DFT results

Formula & Space group & Case & measured & Theory & Remark & Result \\
\hline
Sc2AsSb & R-3m & (11-20) surface, 3.9 Å film & - & DFT-r2SCAN & - & E$_{vac}$ − E$_{VBM}$ 4.8 eV \\
UPO4Cl & Cmcm & - & - & DFT-r2SCAN & - & E$_{form}$ -2.8 eV per atom \\
Ca3LaTi4O12 & Pm & Hf substituting for Ti (site 2 of 2), 1 in 8 & - & DFT-HSE06 & - & electronic density of states near the Fermi level (within about 0.4 eV) 0.174 states/eV per atom \\
Pt$_2$Al$_3$ & P$\bar{3}$m1, No. 164 & - & a = 4.207, c = 5.173 Å (Ni2Al3 type, powder XRD with LaB6 standard) & DFT-r2SCAN & - & length of lattice vector a 4.212 Å; c 5.186 Å \\
KMgSbBr$_5$Cl & P1, No. 1 & - & - & DFT-PBEsol & - & incompressibility 13 GPa \\
PtB & Fmmm, No. 69 & - & - & DFT-r2SCAN & doubtful: two programs disagree under PBEsol & RI at 193 nm 1.506 \\
Mg$_2$Cd$_8$S$_6$TeSe$_3$ & Pm, No. 6 & - & - & PET-OMAD-S (machine-learned potential) & - & incompressibility 53 GPa \\
HfTe5 & Cmcm & Sn substituting for Hf, 1 in 6 & - & SCAN+rVV10 & - & calculated energy gap between occupied and unoccupied states 0.000 eV \\
(010)-oriented Y$_3$Pt$_2$PdIn$_2$Sn surface & Amm2, No. 38 & thickness t = 19.9 Å & - & DFT-PBEsol & - & calculated VBM–CBM gap 0.0 eV \\
(11$\bar{2}$0)-oriented La$_2$Rh surface & R$\bar{3}$m, No. 166 & thickness t = 4.2 Å & - & r2SCAN+SOC & - & work function 2.8 eV \\
Li$_2$Tl & Cmcm, No. 63 & Cd substitutional on Tl, site fraction 1/12 & - & r2SCAN+SOC & - & electronic density of states near the Fermi level (within about 0.4 eV) 0.280 states/eV per atom \\
(001)-oriented Ta$_4$Nb surface & I4/m, No. 87 & thickness t = 11.5 Å & - & rev-vdW-DF2 & - & electronic density of states near the Fermi level (within about 0.2 eV) 1.099 states/eV per atom \\
Cd6ZnSTe6 & P1 & Cu substituting for Cd (site 3 of 6), 1 in 12 & - & DFT (LDA) & doubtful: it includes the strain energy of another functional's geometry & ΔE$_{sub}$ 1.0 eV \\
Sr$_2$CeIrO$_6$ & P2$_1$/c, No. 14 & - & volume 14.07 Å³/atom (diffraction) & MACE-MPA-0 (machine-learned potential) & - & volume per atom 14 Å^3/atom \\
HfZrSe$_4$ & P2/m, No. 10 & - & - & rev-vdW-DF2 & - & volume per atom 26 Å^3/atom \\
NiCu$_2$ & P$\bar{3}$m1, No. 164 & neutral Cu on the Ni site, 27-atom simulation cell & - & r2SCAN+rVV10 & doubtful & net magnetic moment of the simulation cell (spin only) 2.782 μB \\